vdW-DF-cx run on Hf2N3Ti in C2/m (remark: doubtful: it includes the strain energy of another functional's geometry) finished: ΔEf = -2.14 eV atom⁻¹
PET-OMat-S (machine-learned potential) run on Li2NbS6Ta in R3 finished: ΔEf = -1.02 eV atom⁻¹
PBE run on CrB-type BV finished: ΔEf = -0.86 eV atom⁻¹ [experiment: formation enthalpy = -33.1 kcal/mol (298 K)]
LDA run on C3NbTa2 in P-3m1 (remark: doubtful: it includes the strain energy of another functional's geometry) finished: ΔEf = -0.72 eV atom⁻¹
revPBE run on C2SiTi in P3m1 (remark: doubtful: it includes the strain energy of another functional's geometry) finished: ΔEf = -0.15 eV atom⁻¹
PBEsol run on Al2CuIr in Cmme (remark: doubtful: it includes the strain energy of another functional's geometry) finished: ΔEf = -0.66 eV atom⁻¹
LDA run on LaNiZn in P-62m (remark: doubtful: it includes the strain energy of another functional's geometry) finished: ΔEf = -0.28 eV atom⁻¹
PBEsol run on Bi2Pt in I4/mmm finished: ΔEf = -0.11 eV atom⁻¹
r2SCAN run on Ag3PS4 in Pmn21 (remark: doubtful: it includes the strain energy of another functional's geometry) finished: ΔEf = -0.27 eV atom⁻¹
PBE run on IrO3Ti in R3c finished: ΔEf = -1.61 eV atom⁻¹
PET-OMat-S (machine-learned potential) run on Cd2ZnS3 in C2 finished: ΔEf = -0.69 eV atom⁻¹
PBEsol run on ZrHf2TiO8 in C222 (remark: doubtful: it includes the strain energy of another functional's geometry) finished: ΔEf = -3.39 eV atom⁻¹
r2SCAN run on Lu2NbO8Ta in I-4m2 finished: ΔEf = -3.37 eV atom⁻¹
r2SCAN+rVV10 run on Ti2NbN3 in I4/mmm (remark: doubtful: it includes the strain energy of another functional's geometry) finished: ΔEf = -1.71 eV atom⁻¹
PBEsol run on HfIn2N3 in Immm (remark: doubtful) finished: ΔEf = -0.38 eV atom⁻¹
LAK run on Ca2OPbSr in P4/mmm finished: ΔEf = -1.63 eV atom⁻¹
optB86b-vdW run on GeRu2Si in P21 (remark: doubtful: it includes the strain energy of another functional's geometry) finished: ΔEf = -0.40 eV atom⁻¹
revPBE+D3(BJ) run on stishovite (O2Si) in P42/mnm (remark: doubtful: it includes the strain energy of another functional's geometry) finished: ΔEf = -2.67 eV atom⁻¹ [experiment: formation enthalpy = -874.4 kJ/mol (stishovite, 298 K)]
MACE-MPA-0 (machine-learned potential) run on RuCoGeSi in P21 finished: ΔEf = -0.43 eV atom⁻¹
LAK run on KS2Sb in C2/c (remark: doubtful: it includes the strain energy of another functional's geometry) finished: ΔEf = -0.93 eV atom⁻¹
PET-MAD-S 1.6+D3(BJ) (machine-learned potential) run on Cd2Te3Zn in P3m1 finished: ΔEf = -0.53 eV atom⁻¹
r2SCAN run on S5SeW3, 2D slab finished: ΔEf = -0.85 eV atom⁻¹
PBE+D3(BJ) run on CuAlTe2 in I-42d (remark: doubtful: it includes the strain energy of another functional's geometry) finished: ΔEf = -0.23 eV atom⁻¹
PBE run on CsMn2P2 in I4/mmm finished: ΔEf = -0.50 eV atom⁻¹
r2SCAN run on CaMgTe4 in P21/c finished: ΔEf = -0.95 eV atom⁻¹
PBE run on brunogeierite (Fe2GeO4) finished: ΔEf = -1.26 eV atom⁻¹
PBEsol run on beta′-MoO3 in P21/c finished: ΔEf = -1.98 eV atom⁻¹ [experiment: MoO3 (Pnma): formation enthalpy = -745.3 kJ/mol (298 K, Kubaschewski thermochemical tables)]
PBE+D3 run on GeMg8Si3 in Pm-3m (remark: doubtful: it includes the strain energy of another functional's geometry) finished: ΔEf = -0.21 eV atom⁻¹
TPSS run on Pb6SSeTe4 in Cmmm (remark: doubtful: it includes the strain energy of another functional's geometry) finished: ΔEf = -0.43 eV atom⁻¹
LDA run on HfS8SnW2 in Pmm2 finished: ΔEf = -0.79 eV atom⁻¹
PBE run on BrCl2CsPb perovskite in P4/mmm finished: ΔEf = -1.51 eV atom⁻¹
PBEsol run on AgAu4In5 in Pm finished: ΔEf = -0.14 eV atom⁻¹